Calculated properties

ZnGaAlSeS2Te [P1, triclinic]
functional: r2SCAN meta-GGA
remark: without LO-TO splitting
highest-frequency Γ mode without LO–TO splitting: 429 1/cm

Ca3Ga2O6 [I4/mmm, tetragonal], at p = 9 GPa
functional: DD-r2SCANH
calculated minimum vertical band gap: 5.802 eV

Zn2SiO4 [I-42m], +1% uniaxial strain along [001]
functional: PBE0
calculated minimum vertical band gap: 5.870 eV
measured: unstrained Zn2SiO4 (willemite, R-3): band gap = 5.4 eV

Al2NiSi [P6_3/mmc, hexagonal]
functional: MACE-MPA-0 (machine-learned potential)
remark: doubtful: the cell is unstable against strain in DFT
elastic constant C11: 115.0 GPa
elastic constant C12: 174.6 GPa
elastic constant C13: 61.11 GPa
elastic constant C33: 172.2 GPa
elastic constant C44: 10.82 GPa

ordered K2NaAs0.5P0.5 [P-6m2, hexagonal]
functional: DFT-LDA
formation energy: -0.4 eV/atom

ordered Mg0.4Hg0.6S0.2Te0.8 [R3m, rhombohedral]
functional: r2SCAN+SOC
cell volume per atom: 33 Å^3/atom

weberite strontium pyroantimonate
functional: r2SCAN+D4
average electronic part of the relative permittivity: 3.696
n_avg (long-wavelength limit, mean over directions): 1.922

Na2HgSiS2Se2 [Fmm2, orthorhombic]
functional: DFT-LDA
formation energy: -0.7 eV/atom

ordered Cs0.5K0.5H [R3m, rhombohedral]
functional: MACE-MPA-0 (machine-learned potential)
Hill-averaged shear modulus GH: 8.87 GPa
Hill Young's modulus EH: 22.70 GPa
elastic constant C11: 28.56 GPa
elastic constant C12: 12.93 GPa
elastic constant C13: 8.83 GPa
elastic constant C33: 36.68 GPa

TiPt3 [I4/mmm, tetragonal]
functional: r2SCAN-L
cell volume per atom: 15 Å^3/atom
measured: TiPt3 (P-3m1): volume = 14.61 Å³/atom (diffraction)

B3AlSb4 [Pm, monoclinic]
functional: PET-OMat-S+D3(BJ) (machine-learned potential)
cell volume per atom: 21 Å^3/atom

iron disilicide [P4_2/mnm, tetragonal]
functional: HSE06 hybrid DFT
cell volume per atom: 14 Å^3/atom
measured: FeSi2 (P4/mmm): volume = 12.88 Å³/atom (diffraction)

Ag2LiRhH6 [Fm-3m, cubic]
functional: r2SCAN meta-GGA
crystal density: 6.313 g cm⁻³
average nearest-neighbor distance ⟨dNN⟩: 1.836 Å
lattice parameter a: 7.040 Å
average distance from Ag to its 12 nearest neighbors: 2.492 Å

AgZn2AlSe4 [I-42m]
functional: DD-r2SCANH+SOC
calculated band-gap energy: 2.6 eV

TiNbMo2O6 [R3]
functional: WC
density of states within about 0.2 eV of the Fermi energy: 0.636 states/eV per atom
spin polarisation near the Fermi level: -23.52 %
largest atomic spin magnetic moment: 1.105 μB

Sb4S5 [P21], at 3 GPa
functional: HSE06+D3(BJ)
calculated minimum vertical band gap: 1.717 eV

LaMo2Si2C [P4/mmm, tetragonal], ε_[110] = +2.4%, uniaxial
functional: DFT (PBEsol)
remark: without LO-TO splitting
highest-frequency Γ mode without LO–TO splitting: 530 1/cm

NaAu3TiTe4 [P-43m, cubic]
functional: SevenNet-l3i5 (machine-learned potential)
remark: without LO-TO splitting
highest-frequency Γ mode without LO–TO splitting: 224 1/cm

Ba2InPO6 [Fm-3m, cubic]
functional: DFT (PBEsol)
lowest optical-branch frequency at the BZ center (negative for an imaginary mode): 139.0 1/cm

Sc2GeTe [R3m, rhombohedral]
functional: DFT (PBEsol)
cell volume per atom: 23 Å^3/atom

anti-ReO3-type sodium nitride
functional: r2SCAN meta-GGA
crystal density: 1.320 g cm⁻³
average nearest-neighbor distance ⟨dNN⟩: 2.354 Å
lattice parameter a: 4.709 Å
average distance from the Na site to its 2 nearest neighbors: 2.354 Å
measured: a = 4.725 Å (293 K, diffraction)

Sr2MgSb2 [Cmc2_1, orthorhombic], ε_[001] = -2.4%, uniaxial
functional: DD-r2SCANH
calculated band-gap energy: 1.6 eV

ScS2 [C2/m, monoclinic], same cell size and shape as LuS2
functional: HSE06 hybrid DFT
calculated minimum vertical band gap: 2.701 eV

TiTaNb2W4 [C2/m, monoclinic]
functional: r2SCAN+SOC
cell volume per atom: 17 Å^3/atom

δ-gallium selenide [P6_3mc, hexagonal], ε_[11-20] = -1%, uniaxial
functional: r2SCAN+D3(BJ)
lowest optical-branch frequency at the BZ center (negative for an imaginary mode): 12.26 1/cm

BaIn2O4 [P6322]
functional: HSE06 hybrid DFT
calculated band-gap energy: 2.9 eV
measured: BaIn2O4 (monoclinic, P21/c): band gap = 2.8 eV (powder, diffuse reflectance)

MgPb3Se3Te [R3m, rhombohedral], same cell size and shape as CdPb3Se3Te
functional: DFT (PBEsol)
lowest optical-branch frequency at the BZ center (negative for an imaginary mode): 31.70 1/cm

La4O [Pm-3m, cubic], -2.4% biaxial strain parallel to (110)
functional: HISS
lowest optical-branch frequency at the BZ center (negative for an imaginary mode): 69.72 1/cm

Cs2KInBr2Cl2 [P2/m, monoclinic]
functional: DFT (PBEsol)
cell volume per atom: 38 Å^3/atom

Y3AgZn3Si2 [P-62m, hexagonal]
functional: DFT (PBEsol)
intrinsic resistivity at 300 K: 35 μΩ cm

SrPtGaSn2 [Fmm2]
functional: HSE12s
calculated band-gap energy: 0.0 eV

ilmenite NiTiO3 [R-3], +4.5% uniaxial strain along [1-100]
functional: HSE06 hybrid DFT
remark: not the ground state
largest atomic spin magnetic moment: 1.741 μB
energy difference ΔE with respect to the unstrained lattice: 15.40 meV per atom
uniaxial stress (tension positive): 10.87 GPa
measured: unstrained NiTiO3 (R-3): ordered moment = 2.3 μB (for Ni, neutron diffraction)